Compound; Symmetry; System; Theory; Remark; Result; expt.
RhIr4; C2/m, #12; platinum-on-rhodium substitution, site fraction 1/6; optPBE-vdW; -; density of electronic states g(E) within roughly 0.4 eV on either side of the Fermi level 1.041 states/eV per atom; -
GaZnCuIr; I-4m2, #119; (100) facet, film 9.5 angstroms in thickness; r2SCAN; -; surface formation energy 1.60 J/m2; -
Cu4Ce4O4TeS3; I4mm, #107; -; SevenNet-0 (machine-learned potential); -; "Hill-averaged shear modulus GH 28.66 GPa; isotropic Young's modulus in the Voigt–Reuss–Hill (VRH) scheme 76.36 GPa; maximum phonon frequency at Γ (simulation cell) 425.9 cm^-1; mixing enthalpy with respect to P4/nmm CeCuOTe and P4/nmm CeCuOS 4.102 meV atom⁻¹; Poisson's ratio (Voigt–Reuss–Hill average) 0.332; longitudinal wave velocity of the polycrystalline aggregate 4.099 km s⁻¹"; -
MoV2Si; P4_2/mmc, #131; -; PBEsol; -; "elastic stiffness c33 431.6 GPa; elastic stiffness c44 113.2 GPa; Poisson's ratio (Voigt–Reuss–Hill average) 0.267; longitudinal wave velocity of the polycrystalline aggregate 7.498 km s⁻¹; polycrystalline shear wave velocity 4.226 km s⁻¹; Debye temperature ΘD from the average sound velocity 592.2 K"; -
GaIn6N2As5; R3m, #160; neutral missing arsenic atom (site 2 of 5), supercell size: 42 atoms, reference: pure elements; PBEsol; -; E_form 1.30 eV; -
AlTi2O5; Cmcm, #63; (001) facet, film 4.8 angstroms in thickness; BLYP+U; -; density of electronic states g(E) within roughly 0.2 eV on either side of the Fermi level 0.573 states/eV per atom; -
Au2PdMg4; R-3m, #166; (0001) facet, film 14.6 angstroms in thickness; HSE06; -; vacuum work function 3.49 eV; -
SrScAs; I4/mmm; (100) surface, 6.6 Å film; PBEsol; -; surface formation energy 0.89 J/m2; -
NbTi2HfN4; P4mm, #99; boron-on-nitrogen substitution (next to 1 Hf, 4 Nb and 1 Ti), site fraction 1/16; HSE03; -; density of electronic states g(E) within roughly 0.4 eV on either side of the Fermi level 0.334 states/eV per atom; -
NiTiGe; Pnma, #62; (010) facet, film 7.4 angstroms in thickness; LDA; -; vacuum work function 4.39 eV; -
delafossite copper indium oxide; R-3m, #166; -; HSE06; -; average volume per atom 13.7 Å³/atom; volume 13.60 Å³/atom (diffraction)
CuIrGeS4; Imma; neutral Ir-on-Ge antisite, 28-atom cell; DD-r2SCANH; -; "calculated widest DOS gap near the Fermi level EF 1.233 eV; calculated occupied-unoccupied gap 0.000 eV"; -
LiSc2NbN4; Fmm2; C substituting for N (next to 1 Li, 1 Nb and 4 Sc), 1 in 16; r2SCAN+D3(BJ); -; substitution energy 4.26 eV; -
neptunyl fluoride; R-3m, #166; 2D sheet, layer count 1; HSE12s; -; electron affinity χ 5.86 eV; -
niobium oxide dibromide; P-1, #2; -; r2SCAN+D3(BJ); -; average electron effective mass 0.84 m0; -
Be2MgN2; P-3m1, #164; neutral missing magnesium atom, 45 atoms/cell; r2SCAN; doubtful: the moment doesn't fit the electron count, so bands are partly filled on this k-mesh; "net spin magnetic moment per cell 0.645 μB; maximum spin magnetic moment on a single atom 0.034 μB"; -
Fe3MnHf2; R-3m, #166; -; HISS; -; "density of electronic states g(E) within roughly 0.4 eV on either side of the Fermi level 0.303 states/eV per atom; spin polarization ratio near the Fermi energy -6.82 %; maximum spin magnetic moment on a single atom 3.296 μB"; -
Co7Pd; P-6m2; neutral H interstitial, 24-atom cell; PBEsol; -; "density of electronic states g(E) within roughly 0.4 eV on either side of the Fermi level 0.868 states/eV per atom; spin polarization ratio near the Fermi energy -52.50 %; net spin magnetic moment per cell 34.94 μB; maximum spin magnetic moment on a single atom 1.725 μB"; -
Ni3Ge2; R-3m, #166; (0001) facet, film 18.3 angstroms in thickness; HSE06; -; vacuum work function 4.71 eV; -
WSeTe; -; gallium-on-tungsten substitution in a sheet, dopant: Ga, 12.5%; r2SCAN; -; density of electronic states g(E) within roughly 0.4 eV on either side of the Fermi level 0.261 states/eV per atom; -
AgPd2Mg; P4/mmm, #123; neutral silver antisite on the magnesium site, 32 atoms/cell; r2SCAN; -; density of electronic states g(E) within roughly 0.4 eV on either side of the Fermi level 0.311 states/eV per atom; -
IrZrHf2N; Cmcm, #63; (110) facet, film 9.3 angstroms in thickness; r2SCAN; -; density of electronic states g(E) within roughly 0.2 eV on either side of the Fermi level 0.696 states/eV per atom; -
Ag2GeSbS4; Pmn2_1, #31; -; PBEsol; -; density of electronic states g(E) within roughly 0.4 eV on either side of the Fermi level 0.221 states/eV per atom; -
PtPd2Ge2; Cmc2_1, #36; (010) facet, film 6.8 angstroms in thickness; MS-B86bl; -; vacuum work function 4.37 eV; -